DFT results

| compound | space group | theory | remark | result | experiment |
|---|---|---|---|---|---|
| BrFHg4O2 | Pc | r²SCAN+D4 | - | cell volume per atom 20.4 Å3/atom | - |
| Cl5Cs3Mn | I4/mcm | r²SCAN+U+rVV10 | the magnetic order is undecided | maximum atomic magnetic moment μ_max 4.30 μB; magnetisation μ0M 0.00 T; lowest energy among non-FM spin configurations, referenced to FM 0.0 meV per magnetic atom | - |
| Li2HgGeSe4 | Pmn21 | r²SCAN+rVV10 | - | calculated bandgap energy 1.51 eV | band gap 2.27 eV (orthorhombic) |
| Cs2NiSnCl6 | P-6m2 | r²SCAN+rVV10 | - | E_form -1.68 eV per atom | - |
| FeKO2 | Pna21 | r²SCAN+U | - | cell volume per atom 16.1 Å3/atom | FeKO2 (Pbca): volume 15.55 Å³/atom (diffraction) |
| CuK2NbSe4 | Fddd | PBE | - | E_form -0.95 eV per atom | - |
| BaGd2S5Zn | I4/mcm | PBE | - | maximum atomic magnetic moment μ_max 6.88 μB; magnetisation μ0M 0.00 T; lowest energy among non-FM spin configurations, referenced to FM -3 meV per magnetic atom | - |
| L12 Pd3Ti | - | r2SCAN | - | calculated bandgap energy 0.00 eV | - |